Ni2FeMn (Pmmm, orthorhombic) by MEAM (force field) → incompressibility 173 GPa
V5HfCN5 (P3m1) by PET-OMAD-S (machine-learned potential) → incompressibility 289 GPa
cinnabar-type HgSe by DFT (r2SCAN) → incompressibility 16 GPa [measured: HgSe (zincblende, F-43m): bulk modulus 51.7 GPa]
rhombohedral NbKO3 by DFT (PBE) → incompressibility 100 GPa [measured: NbKO3 (Amm2): bulk modulus 142 GPa (high-pressure X-ray diffraction)]
NiCoMn2Sb2 (R3m, rhombohedral) by MACE-MPA-0 (machine-learned potential) → incompressibility 109 GPa
CoPdSi2 (Pmn21) by MACE-MPA-0 (machine-learned potential) → incompressibility 172 GPa
NbWTe4 (P-6m2) by rVV10 → incompressibility 39 GPa
Al3InCd2O8 (Cm, monoclinic) by MACE-MPA-0 (machine-learned potential) → incompressibility 158 GPa
PbZrSi2O8 (Pmmm, orthorhombic) by SevenNet-l3i5 (machine-learned potential) → incompressibility 176 GPa
4H-C by PET-OMat-S (machine-learned potential) → incompressibility 424 GPa [measured: C (diamond): bulk modulus 443 GPa (isothermal)]
Ni2PtPd (P4mm, tetragonal) by MACE-MPA-0 (machine-learned potential) → incompressibility 206 GPa
ScHfIr4 (F-43m) by PET-OMat-S (machine-learned potential) → incompressibility 231 GPa